Simulation summary

formula, space group, system, theory, remark, result, expt.
HfNb5C4, C2/m, (100) surface, r2SCAN, -, E_vac − EF 4.20 eV, -
Ti4ON, P2/m, (011) surface, r2SCAN, -, surface energy γ 2.32 J/m2, -
Ti₆Re₅Sn, Immm, -, r2SCAN, -, imaginary part of the interband dielectric function averaged over 800–2500 nm 40.0; mean absorption cross section per unit volume of a small sphere in water at wavelengths from 700 to 1350 nm 4.1 μm² per μm³; mean absorption cross section per unit volume of a small sphere in water at wavelengths from 400 to 700 nm 8.8 μm² per μm³, -
Li₂Cd₅O₅, Amm2, -, r2SCAN, -, shear modulus 23 GPa; elastic modulus 64 GPa, -
CoSn(PO4)2, P21/m, -, r²SCAN+U, -, ρ 4.28 g/cc; energy above the convex hull of competing phases 34 meV atom⁻¹, -
Bi3Al5O12, Ia-3d, -, r2SCAN, -, calculated electronic band gap 3.65 eV, -
Gd2Ti2O5Te2, I4/mmm, -, Boltzmann equation in r²SCAN+rVV10, -, average phonon broadening relative to mode frequency at 300 K from the BTE with the r2SCAN functional 2.94 %, -
Hf2TaB6, P6/mmm, -, r2SCAN, -, mean atomic volume 9.6 Å³ per atom, -
Mg₃WO₆, P2₁/c, -, r2SCAN, -, ρ 5.74 g/cc; energy above the convex hull of competing phases 62 meV atom⁻¹; cohesive energy 5.73 eV per atom, -
NaSbI₄, C2/m, (201) face, r²SCAN+rVV10, -, surface energy γ 0.20 J/m2, -
Ta₃Te₂, I4/mmm, -, r2SCAN, -, net magnetic moment μ 0.00 μB/atom, -
ScMo₂O₆, P2₁/c, -, r2SCAN, without scattering by electrons, "κph,a (300 K, r2SCAN BTE) 10.71 W/m·K; lattice thermal cond. κ_latt ∥ b (T = 300 K, r2SCAN, Boltzmann eq.) 11.16 W/m·K; c-axis lattice thermal conductivity at 300 K from the Boltzmann transport equation with r2SCAN 12.50 W/m·K; Tr(κL)/3 of the isotopically pure material at 300 K (BTE, r2SCAN functional) 11.68 W/m·K; largest principal value of the r2SCAN BTE lattice thermal conductivity tensor at 300 K 12.84 W/m·K", -
Sr₆YMn(BO₃)₆, P1̄, "temperature: 300, mass of: Sr, mass: 137.3", "Boltzmann equation in r²SCAN+U, with Sr's mass set to 137.3", -, "average phonon linewidth-to-frequency ratio at 300 K from the r2SCAN+U Boltzmann transport equation with the mass of one element modified 2.80 %; interband tunnelling share of the lattice thermal conductivity at 300 K (Boltzmann equation, r²SCAN+U, modified mass for one element) 18.17 %; relative contribution of four-phonon processes to the scattering of heat-carrying modes at 300 K, from the r²SCAN+U Boltzmann transport equation with the atomic mass of one element modified 8.3 %; Λ50 at 300 K (phonon BTE, r2SCAN+U, mass of one element changed) 29.2 nm", -
RbSeO₂F, P2₁/m, -, HSE06, -, calculated Eg (direct) 4.86 eV, -
CaPd₂Ga, Pnma, -, revTPSS, -, mean atomic volume 18.2 Å³ per atom, -
AlMoO₃, P2₁/m, "temperature: 300, mass of: Mo, mass: 27.0", "Boltzmann equation in r²SCAN+U, with Mo's mass set to 27", without scattering by spins, "Tr(κph)/3 at T = 300 K from the phonon Boltzmann equation at the r2SCAN+U level, with one atomic species assigned a different mass 37.45 W/m·K; lattice thermal conductivity along the most conductive direction at 300 K from the Boltzmann transport equation (r2SCAN+U, atomic mass of one element changed) 56.77 W/m·K; lattice thermal conductivity along the least conductive direction at 300 K (BTE, r2SCAN+U, atomic mass of one element modified) 20.33 W/m·K; ratio of highest to lowest directional lattice thermal conductivity at 300 K from the Boltzmann transport equation with r2SCAN+U and a modified atomic mass for one element 2.79; directionally averaged lattice thermal conductivity of the isotopically pure crystal at 300 K from the Boltzmann transport equation using r²SCAN+U, with an altered atomic mass for one element 37.87 W/m·K; lattice thermal conductivity along the a axis at 300 K from the Boltzmann transport equation using r²SCAN+U, with the mass of one element altered 34.91 W/m·K", -
Zr₃Tc₂In, P4/mmm, -, "phonons alone in r²SCAN, at 300 K", -, "conduction-electron mean free path at 300 K calculated with r2SCAN plus any correction for spin-orbit interaction 8.1 nm; intrinsic (phonon-limited) resistivity ρe-ph at T = 300 K (r²SCAN plus SOC correction, if any) 22.55 uOhm cm", -
cubic perovskite barium bismuthate, -, -, PBEsol, -, mean atomic volume 16.5 Å³ per atom, BaBiO3 (C2/m): volume 16.51 Å³/atom (diffraction)
La₄Sb₃, I4̄3d, -, r²SCAN+rVV10, -, net magnetic moment μ 0.00 μB/atom, -
chromium antimony trisulfide (CrSbS₃), Pnma, -, r²SCAN+rVV10, -, mean atomic volume 20.3 Å³ per atom, -
Fe3Ir4, I4/mmm, (001) surface, r2SCAN, -, E_vac − EF 5.25 eV, -
MgTeO4, P21/c, -, HSE06, -, calculated electronic band gap 3.30 eV, -
LiMg₃Pb₂, Ibam, (010) face, r2SCAN, -, E_vac − EF 3.85 eV, -
HfAu3, Pmmn, -, "r²SCAN, from the Fermi surface", -, mean free-carrier plasma frequency ωpl 4.72 eV, -